Simulation summary

Experiment gives Mn3Si (Fm-3m) a formation enthalpy of -103 kJ/mol (298 K). According to r²SCAN, Heusler-type Mn3Si has an E_f of -0.19 eV/atom.
In experiments on Fe2B2O5 (P-1), the band gap is 3.6 eV (absorption edge from diffuse reflectance). According to r2SCANh, triclinic Fe2B2O5 (P-1) has a computed VBM–CBM gap of 2.47 eV.